Computed values

| Crystal | Symmetry | System | experiment | Method | Result |
|---|---|---|---|---|---|
| ordered Mg0.25Cd0.75Se | I-42m, no. 121 | start: r²SCAN | - | G0W0 from r2SCAN | least direct gap by G0W0 from r2SCAN 2.33 eV; excess of the least direct gap over the band gap by G0W0 from r2SCAN 0.00 eV |
| CaTlI3 | Cmcm, no. 63 | - | - | r2SCAN+rVV10 | density 5.33 g/cm³; energy above competing phases -7 meV/atom; cohesive energy 3.19 eV/atom |
| KAu2Zn3 | P6/mmm | - | - | PBEsol | phonon-limited resistivity at 300 K 13.8 μΩ cm |
| K2Te2 | Immm, no. 71 | - | - | r2SCAN+rVV10 | formation energy -0.96 eV per atom |
| Ru2Al2Ge | P-3m1 | - | - | r2SCAN | formation energy -0.41 eV per atom |
| orthorhombic perovskite NbRbO3 | - | - | static permittivity 76 (powder, 200 K, dielectric measurement) | HSE06 | static dielectric constant 36.8 |
| RhSbAs | P21/c | - | - | r2SCAN | electronic permittivity 25.94; lowest optical vibration at Γ 86 cm⁻¹; highest vibration at Γ, with the longitudinal shift 282 cm⁻¹ |
| InNaCs2F6 | Fm-3m, no. 225 | - | - | r2SCAN+rVV10 | magnetic moment 0.00 μB per atom |
| Pt2MgLi | P-6m2, no. 187 | - | - | r2SCAN | volume 14.9 Å³ per atom |
| RaSe | Cmcm, no. 63 | - | - | HSE06 | computed band gap 2.84 eV |
| InSb2Se4Br | C2/m, no. 12 | - | - | r2SCAN+rVV10 | hole mass in the heaviest direction 1.99 mₑ; holes' distance to the next band at their edge 0.39 eV; electrons' least distance to the next band, among the states near their edge 0.13 eV; holes' least distance to the next band, among the states near their edge 0.08 eV; mean hole mass within the layers 0.64 mₑ |
| GaY2TlS4 | R-3m, no. 166 | - | - | r2SCAN | density 4.80 g/cm³; energy above competing phases 88 meV/atom; cohesive energy 4.75 eV/atom |